Calculated properties

marcasite-type FeSe2 (Pnnm) by r²SCAN → density 7.193 g/cc, avg. NN distance rNN 2.361 Å, lattice parameter along the a axis 4.783 Å, cell length b 5.759 Å, unit-cell parameter c 3.583 Å, mean nearest-neighbour (NN) distance of selenium for a coordination number of 3 2.372 Å [expt.: density 7.134 g/cm³ (300 K), a = 4.789, b = 5.777, c = 3.579 Å (148 K, diffraction, on the paper's own axes)]
Mg3Zn2CdTe6 (P31m), (10-10) surface, 20.1 Å film by GGA-PBEsol → CBM depth below vacuum 3.80 eV